1. MnCu5F8 in R-3m, no. 166: PBE+U V/N 13 Å^3/atom
2. MoAlN2 in R-3m, no. 166: PET-OMAD-S (machine-learned potential) V/N 9 Å^3/atom
3. InPb in R-3m, no. 166: PET-OMAD-S (machine-learned potential) V/N 28 Å^3/atom
4. CoSi in P63/mmc, no. 194: SevenNet-l3i5 (machine-learned potential) V/N 15 Å^3/atom
5. MoWN2 in P3m1, no. 156, under biaxial strain of +3% in the (0001) plane: PET-OMat-S (machine-learned potential) V/N 11 Å^3/atom
6. TcOsO6 in P4/mmm, no. 123: PET-MAD-S 1.6 (machine-learned potential) V/N 13 Å^3/atom
7. SnPI in Cm: PET-MAD-S 1.6+D3(BJ) (machine-learned potential) V/N 31 Å^3/atom
8. CrB in Cmcm, +2% uniaxial strain along [010]: r2SCAN V/N 8 Å^3/atom [expt.: unstrained CrB (Cmcm): volume = 8.55 Å³/atom (diffraction)]
9. Co4GeSi3 in R3, no. 146, under 6 GPa: GFN1-xTB (tight binding) V/N 11 Å^3/atom
10. NbHfCN in P4/mmm, no. 123: SCAN V/N 11 Å^3/atom
11. PtBaF6 in R-3, no. 148: PBE V/N 18 Å^3/atom
12. Ag in Fm-3m, -1% uniaxial strain along [001]: EAM (force field) V/N 17 Å^3/atom [expt.: unstrained Ag (Fm-3m): volume = 17.06 Å³/atom (diffraction)]